Computed values

We ran DFT-r2SCAN on AlMg2LiNa4F12 (R3) and found that its crystallographic density Dx is 3.06 g cm⁻³, its formation energy with respect to competing phases is 24 meV atom⁻¹ and its atomization energy per atom is 4.62 eV/atom.

When Ni2TiScP2 (P21/m) is calculated with DFT-r2SCAN, the atomic volume is 13.1 Å^3/atom.

When AlNaS2 (Pna21) is calculated with DFT-HSE06, the calculated energy band gap is 4.88 eV.

When InCsO2 (R-3m) (carriers: electrons) is calculated with PBEsol, with HSE06's band energies, the percentage of n-type resistivity due to acoustic-phonon scattering, rounded to the nearest 5% is 0.0 % and the DOS effective mass m*d of electrons with HSE06 band energies is 0.30 mₑ.

In experiments on BeTe (zincblende, F-43m), the band gap is 2.7 eV. When BeTe (P4/nmm) (temperature: 300, bands: hse06, carriers: holes, doping: 19) is calculated with derived from HSE06+D3 and from r²SCAN's bands fitted to HSE06's (with spin-orbit coupling), the calculated energy gap including spin-orbit interaction is 1.82 eV.

Experimentally, Ni2TiAl (Fm-3m) has a density of 6.38 g/cm³ (DO3). When Ni2TiAl (Fm-3m) is calculated with DFT-PBE, the crystallographic density Dx is 6.22 g cm⁻³, the formation energy with respect to competing phases is -71 meV atom⁻¹, the atomization energy per atom is 5.18 eV/atom and the density of states at the Fermi level is 0.90 per eV per atom.

We ran vdW-DF-cx on K4InBr5 (I4/m) and found that its net magnetic moment μ is 0.00 μB per atom.

We ran DFT-r2SCAN on Ge3SiS2F6 (P31m) and found that its net magnetic moment μ is 0.00 μB per atom.

When Ga3Li2SbO8 (R-3m) is calculated with DFT-r2SCAN, the largest eigenvalue of κ_lat (r2SCAN, phonon BTE, T = 300 K) is 15.28 W/(m K), the mean free path above which phonons carry half of the heat at 300 K (Boltzmann transport, r²SCAN) is 63.7 nm, the κL (avg., isotopically pure, 300 K, r2SCAN-BTE) is 14.01 W/(m K) and the τ_4ph⁻¹/τ_tot⁻¹ for heat-carrying modes (r2SCAN-BTE, T = 300 K) is 3 %.

We ran DFT-r2SCAN on PbZnS4C4N4 (C2) and found that its atomic volume is 21.7 Å^3/atom.

We ran DFT-r2SCAN on Be4CuSc (F-43m) and found that its E_form is -0.02 eV/atom.

When CdHgMg (Amm2) is calculated with DFT-r2SCAN, the E_form is -0.12 eV/atom.

When PbBa2O3 (Cm) is calculated with r²SCAN+rVV10, the net magnetic moment μ is 0.00 μB per atom.

We ran r²SCAN, of the electrons alone on Ag5PS4Cl2 (Amm2) and found that its refractive index is 2.391 and its double refraction is 0.125.

When TlCs2Po6 (I4/mmm) is calculated with r²SCAN+rVV10, from the optical spectrum, the conduction-electron plasma energy is 6.49 eV.

We ran DFT-HSE06 on GaFe2CuTe4 (I-42m) and found that its calculated min. direct gap is 1.79 eV.